Computed values

We ran DFT (r2SCAN) on a neutral copper vacancy (site 3 of 3) in rhombohedral YZr2Cu9 [R-3m, #166] (36-atom supercell) (remark: doubtful: the average over energy may be far from the value at the Fermi level itself, and can even change the other way) and found that its mean density of states in a window of roughly ±0.4 eV centred on E_F is 0.657 states/eV per atom.
When tantalum replacing calcium in cubic CaLaCo4 [F-43m, #216] (substitution level 1/4) is calculated with DFT (r2SCAN), the mean density of states in a window of roughly ±0.4 eV centred on E_F is 0.946 states/eV per atom, the spin polarization near E_F is -53.54 %, the total magnetization of the cell is 16.46 μ_B and the highest spin moment of any atom is 1.412 μ_B.
We ran SG4 on tetragonal Zr3Ti2N5 [I4/mmm, #139] and found that its mean density of states in a window of roughly ±0.4 eV centred on E_F is 0.410 states/eV per atom.
We ran SevenNet-l3i5 (machine-learned potential) on YbFe4Ge2 [P42/mnm] and found that its enthalpy of formation is -0.30 eV/atom.
We ran r²SCAN+D3(BJ) on a sheet of SrHI [P4/nmm] (2 layers) and found that its cleaving energy is 0.26 J m-2.
When a (110)-oriented surface of tetragonal Ga2AsBi [I-42d, #122] (6.4-Å-thick slab) is calculated with hybrid DFT (HSE06), the ionization potential (IP) is 4.74 eV.
When a (11-20)-oriented slab of PdNi (~8 Å thick) is calculated with DFT (PBEsol), the calculated band gap is 0.00 eV.
Experiment gives undoped Sb4O5Br2 (P21/c) a band gap of 3.4 eV (powder, UV-vis absorption edge). We ran DFT (r2SCAN) on a neutral interstitial hydrogen atom in monoclinic Sb4O5Br2 [P21/c, #14] (44-atom supercell) and found that its calculated widest gap in the density of states around E_F is 2.510 eV and its calculated energy gap between occupied and unoccupied states is 0.000 eV.
When monoclinic AlBiS2 [P2/c, #13] is calculated with r²SCAN+SOC (remark: doubtful: it includes the strain energy of another functional's geometry), the enthalpy of formation is -0.87 eV/atom.
We ran hybrid DFT (HSE06) on the (010) surface of KMnF4 [P21/c] (3.8 Å film) and found that its mean nearest-neighbour (NN) spacing is 1.948 Å, its film thickness (nucleus to nucleus) is 2.358 Å and its minimum interatomic distance is 1.783 Å.
When the (001) surface of GeSi4 [I41/amd] (20.5 Å film, hydrogen-capped) is calculated with DFT (r2SCAN), the electron affinity is 3.95 eV.
When antimony replacing arsenic in rhombohedral Al2PAs [R-3m, #166] (25% Sb doping) is calculated with hybrid DFT (HSE06), the mean density of states in a window of roughly ±0.4 eV centred on E_F is 0.210 states/eV per atom.